CaAs$_2$O$_6$ [No. 162] was studied in PBEsol, where its formation energy equals -1.90 eV/atom.
CaPt$_5$ [No. 191] was studied in MACE-MPA-0 (machine-learned potential), where its formation energy equals -0.53 eV/atom.
Within PBEsol, Ta2CoNi [Pmmm] is found to have a formation energy of -0.16 eV/atom.
Within r2SCAN, ZrSiC2 [P3m1] is found to have a formation energy of -0.14 eV/atom.
Measurements on SrSi2 (I41/amd) find a formation enthalpy of -120.9 kJ/mol (298 K, Knudsen effusion mass spectrometry and weight loss). Within PBE, beta-SrSi$_2$ is found to have a formation energy of -0.37 eV/atom.
HfC$_2$ [No. 191] was studied in MACE-MPA-0 (machine-learned potential), where its formation energy equals 0.70 eV/atom.
Within LAK, TiWTaC [No. 187] (remark: doubtful: it includes the strain energy of another functional's geometry) is found to have a formation energy of -0.25 eV/atom.
Within PBEsol, TiRhCuAl [No. 99] is found to have a formation energy of -0.57 eV/atom.